First-principles data

Task: estimate the GGA-PBE result for zirconium nitride [#194].
Answer: density of states within about 0.2 eV of the Fermi level 0.372 states/eV per atom

Q: What does RPBE give for Ru₃Sb [#221]?
A: The density of states within about 0.2 eV of the Fermi level is 1.658 states/eV per atom.

Q: What does WC give for Li2AgIn [F-43m]?
A: The density of states within about 0.2 eV of the Fermi level is 0.319 states/eV per atom and the mean Fermi velocity is 10.37 10⁵ m/s.

Task: estimate the GGA-PBEsol result for the (1 0 0) facet of NiPtGeSi [#31] (5.3 Å thick film).
Answer: density of states within about 0.2 eV of the Fermi level 0.546 states/eV per atom

Q: What does GGA-PBE give for fluorite-type CoSi2 [Fm-3m]?
A: The density of states within about 0.2 eV of the Fermi level is 0.339 states/eV per atom and the mean Fermi velocity is 7.528 10⁵ m/s.

Q: What does PBE+rVV10L give for InAu [#123]?
A: The density of states within about 0.2 eV of the Fermi level is 0.314 states/eV per atom and the mean Fermi velocity is 11.57 10⁵ m/s.

Task: estimate the GGA-PBE result for Heusler InMnNi₂.
Answer: density of states within about 0.2 eV of the Fermi level 0.661 states/eV per atom, mean Fermi velocity 4.602 10⁵ m/s, spin polarisation near the Fermi level -33.07 % and largest spin moment on one atom 3.462 μB
In the lab, InMnNi2 (Fm-3m) shows an ordered moment of 3.7 μB (for Mn, 15 K, XMCD).

Q: What does GGA-PBEsol give for the (0 1 0) facet of GaNi₂As [#26] (11.4 Å thick film)?
A: The density of states within about 0.2 eV of the Fermi level is 0.380 states/eV per atom.

Q: What does r2SCAN+D3(BJ) give for a two-dimensional (2D) nanosheet of C₂As₂Te [#164] (1 monolayer)?
A: The density of states within about 0.2 eV of the Fermi level is 0.238 states/eV per atom.

Q: What does LDA give for Cd₂SnSe₂Te [#164]?
A: The density of states within about 0.2 eV of the Fermi level is 0.138 states/eV per atom.

Task: estimate the r2SCAN+rVV10 result for CdI2-type FeBr2 [P-3m1].
Answer: density of states within about 0.2 eV of the Fermi level 0.839 states/eV per atom, mean Fermi velocity 1.539 10⁵ m/s, spin polarisation near the Fermi level -100 % and largest spin moment on one atom 3.579 μB
In the lab, FeBr2 (P-3m1) shows an ordered moment of 4.4 μB (hexagonal, for Fe, neutron diffraction).

Task: estimate the optB88-vdW result for the (11-20) surface of AlB2-type YB2 [P6/mmm] (11.5 Å film).
Answer: density of states within about 0.2 eV of the Fermi level 0.389 states/eV per atom